Calculated properties

[HSEsol] Ga5H9 (I4mm, no. 107), at 2 GPa: theoretical smallest direct gap = 2.937 eV, median energy of the optical transitions = 5.753 eV
[DFT-HSE06] Al3GaSe6 (Cm), +3% biaxial strain in the (001) plane, other dimensions held: mean electron effective mass = 0.28 electron masses
[DFT-r2SCAN] CaInVF6 (P312, no. 149): largest spin moment on one atom = 1.856 μB
[BLYP] Ti3Rh2Cu2Al (Pmm2), +2.4% biaxial strain in the (001) plane: reflectance at 589 nm = 55.70 %, refractive index at 589 nm = 3.326, extinction coefficient at 589 nm = 3.364, refractive index at 193 nm = 1.001, extinction coefficient at 193 nm = 2.184
[DFT-r2SCAN] CaP2GeO6 (R-3, no. 148) (remark: doubtful: the cell's symmetry or starting geometry may have kept it from a lower structure): bulk modulus = 68 GPa
[r2SCAN+SOC] γ-indium monoselenide (remark: doubtful: it includes the strain energy of another functional's geometry): formation energy = -0.68 eV per atom [lab value: formation enthalpy = -118 kJ/mol (rhombohedral, 298 K)]
[DFT-r2SCAN] strontium zirconium oxide (SrZrO3) (Cmcm, no. 63), applied [100]–[001] shear of +1.8% (remark: doubtful): hole mass (harmonic mean over directions) = 1.827 m_e
[r2SCAN+rVV10] C4H9PO4Se (Pc) (remark: doubtful): mean electron effective mass = 2.93 electron masses
[DFT-PBEsol] CrPt5 (Cmmm): volume = 14.6 Å³ per atom
[HSE12] β-acetonitrile (methyl cyanide), at 2 GPa: theoretical band gap = 8.21 eV
[r2SCAN+D3(BJ)] ZnAs2Te (R3m, no. 160), (0001) plane strained biaxially by +0.5%: theoretical smallest direct gap = 0.797 eV
[DFT-HSE06] Ge2SeTe, sheet, -1.5% biaxial strain in its plane: theoretical band gap = 1.06 eV
[rev-vdW-DF2] WSSe (P-6m2), +0.5% biaxial strain in the (0001) plane: volume = 19.4 Å³ per atom
[DFT-PBEsol] In2CS (I-42d, no. 122), under uniaxial strain of +1.5% in the [110] direction: hole mass (harmonic mean over directions) = 0.165 m_e, median energy of the optical transitions = 4.334 eV, energy relative to the unstrained cell = 1.344 meV/atom, uniaxial stress, positive in tension = 1.446 GPa
[DFT-r2SCAN] SnInO4 (I-4m2), -2.4% biaxial strain in the (110) plane: density of states within about 0.2 eV of the Fermi level = 1.085 states/eV per atom, energy relative to the unstrained cell = 5.285 meV/atom, mean in-plane stress, positive in tension = -2.353 GPa
[MS2] D019 Fe3Ge (P6_3/mmc, no. 194), (0001) plane strained biaxially by -3.6%: volume = 11.1 Å³ per atom [lab value: unstrained Fe3Ge (P63/mmc): volume = 12.21 Å³/atom (diffraction)]
[DFT-r2SCAN] NbPd2Au (R-3m, no. 166): volume = 16.3 Å³ per atom
[HISS] MnIrPt6 (I4/mmm, no. 139), +2.4% biaxial (001) strain at constant perpendicular cell length: density of states within about 0.4 eV of the Fermi level = 0.499 states/eV per atom, spin polarisation near the Fermi level = -3.27 %, largest spin moment on one atom = 4.622 μB
[r2SCAN+rVV10] Y2Ni3 (Cmce, no. 64): formation energy = -0.37 eV per atom
[SevenNet-l3i5 (machine-learned potential)] Ir6SnGe (I-42m, no. 121): volume = 15.3 Å³ per atom
[DFT-PBEsol] CaAg6Ga2 (P4/mmm, no. 123): bulk modulus = 89 GPa
[SevenNet-0 (machine-learned potential)] PtRuGeSi (Pm) (remark: doubtful: it relaxed to a cell whose proportions differ from the given one's by over 8%): lowest optical phonon at the zone centre (negative if imaginary) = 53.04 cm⁻¹
[DFT-HSE06] Si4Ge3Sn (Amm2, no. 38): lattice constant a = 3.998 Å, lattice constant b = 8.023 Å, lattice constant c = 11.34 Å, density = 4.099 g/cm³, mean distance to the nearest neighbour = 2.426 Å, shortest distance from Sn to its first shell of neighbours = 2.536 Å
[HSE06+D3] zinc indium selenide (ZnIn2Se4) (R3m, no. 160), (0001) plane strained biaxially by +3%: theoretical band gap = 0.72 eV [lab value: unstrained ZnIn2Se4 (phase not stated): band gap = 1.82 eV (one of three discrepant reported values)]